Simulation summary

As measured, CaF2 (Fm-3m) has an electronic permittivity of 2.02 (295 K, infrared reflectivity). Calculations on CaF2 (Fm-3m) with PBE yield an optical permittivity ε_opt of 2.26.
With B3LYP, we obtain for CdCl2-type NiCl2 (remark: it relaxed far from the starting structure) an optical permittivity ε_opt of 2.61.
Calculations on beryllonite (NaBePO4) (P2_1/c) (after r2SCAN+rVV10 structural relaxation) with r2SCAN yield an optical permittivity ε_opt of 2.45.
Measurements on Cr2O3 (R-3c) find an electronic permittivity of 6.5 (from n squared). Calculations on corundum-type Cr2O3 with PBE0 yield an optical permittivity ε_opt of 5.21.
With B3LYP, we obtain for the lithium molybdenum oxide Li2MoO4 (R-3) an optical permittivity ε_opt of 2.67.
When TiO2 (P42/mnm) is measured, the electronic permittivity is 7.37 (rutile, weighted mean over directions). With r2SCAN, we obtain for rutile TiO2 (P42/mnm) an optical permittivity ε_opt of 6.98.
With r2SCAN, we obtain for 1:2 ordered perovskite Ba3MgTa2O9 (after r2SCAN+rVV10 structural relaxation) an optical permittivity ε_opt of 4.27.
In the lab, RbF (Fm-3m) shows an electronic permittivity of 1.9 (NaCl type, infrared reflectivity oscillator fit). With r2SCAN, we obtain for rock-salt RbF (Fm-3m) (on the r2SCAN+D4 structure) an optical permittivity ε_opt of 2.04.
When CuGaS2 (I-42d) is measured, the electronic permittivity is 6.15 (chalcopyrite). With r2SCAN, we obtain for chalcopyrite CuGaS2 (I-42d) an optical permittivity ε_opt of 7.43.
Experimentally, CdP2 (tetragonal) has an electronic permittivity of 8.1 (single crystal, in the basal plane, 300 K, infrared reflectivity oscillator fit). With r²SCAN with independent particles and r²SCAN's gap, we obtain for tetragonal CdP2 (at the r2SCAN geometry) an optical permittivity ε_opt of 9.31.
In experiments on Bi2S3 (Pnma), the electronic permittivity is 10.9 (orthorhombic). Calculations on bismuthinite (Bi2S3) with PBEsol yield an optical permittivity ε_opt of 15.3.
As measured, AlAs (F-43m) has an electronic permittivity of 8.2 (zinc-blende). Calculations on B3 AlAs (after r2SCAN+rVV10 structural relaxation) with r2SCAN yield an optical permittivity ε_opt of 8.18.